DFT results

According to GGA-PBEsol, Sr2ScNbO6 (space group I4/m) has an atomic volume of 13 Å3/atom.
At the mBEEF level, rocksalt MgTe shows an atomic volume of 26 Å3/atom. Experimentally, MgTe (P63mc) has a volume of 33.00 Å³/atom (diffraction).
According to r²SCAN, Pt3Ni2 (space group P-1) (spins ferromagnetic) has an atomic volume of 14 Å3/atom.
At the HSE level, Al₅Zn₂Ti (space group C2/m) shows an atomic volume of 16 Å3/atom.
At the GGA-PBEsol level, SrBaO₄ (space group C2/m) (P = 12 GPa) shows an atomic volume of 13 Å3/atom.
According to r²SCAN, Yb4SiSe3 (space group Cmmm) has a calculated band gap of 0.0 eV.
At the r2SCAN+D3(BJ) level, CdGa2SiO6 (space group P-6m2) (on the lattice of ZnGa2SiO6) shows an electronic DOS in a window of about ±0.2 eV centered on the Fermi energy of 0.068 states/eV per atom.
According to HSE, Cr5Al2CN2 (space group R-3m) (spins ferromagnetic) (remark: doubtful: it includes the strain energy of another functional's geometry) has a heat of formation of -0.1 eV atom⁻¹.
According to GGA-PBEsol, Al₃Ni₂Ru₄Ti₂Si (space group I4mm) ((001) biaxial strain, ε = -1%) has an electronic DOS in a window of about ±0.4 eV centered on the Fermi energy of 0.394 states/eV per atom, a total energy per atom referenced to zero strain of 3.757 meV/atom and a direction-averaged in-plane stress σip (positive for tension) of -4.365 GPa.
At the LDA level, a sheet of NiCl2 shows a net spin moment of 0.7 Bohr magnetons per atom.
According to HSE06+D3, SnH2F2 (space group C2/c) (remark: doubtful: it relaxed to a cell whose proportions differ from the given one's by over 8%) has an electron band mass of 1.01 m_0.
At the GGA-PBEsol level, MgCd6S7 (space group R3m) (+0.75% biaxial strain in the (0001) plane) shows an electron band mass of 0.14 m_0.
At the PET-MAD-S 1.6 (machine-learned potential) level, Sr5Ag (space group P4/mmm) (-1% biaxial strain in the (100) plane) shows an atomic volume of 46 Å3/atom.
According to r²SCAN, UTi2 (space group Fd-3m) has a heat of formation of 0.4 eV atom⁻¹.
According to vdW-DF2, CuNi₂Co₂ (space group R3m) has an electronic DOS in a window of about ±0.2 eV centered on the Fermi energy of 1.079 states/eV per atom, a degree of spin polarisation around EF of -68.22 % and a maximum site-projected spin moment of 1.565 μ_B.
According to HSE, LiNaK₄B₂P₄ (space group Cm) (P = 1 GPa) has an optical absorption threshold at 10 per micron of 3.002 eV, a reflectivity R(λ = 589 nm) of 17.89 %, a RI at 589 nm of 2.466, an extinction coefficient k at 589 nm of 0.000, a RI at 193 nm of 1.801 and an extinction coefficient k at 193 nm of 1.195.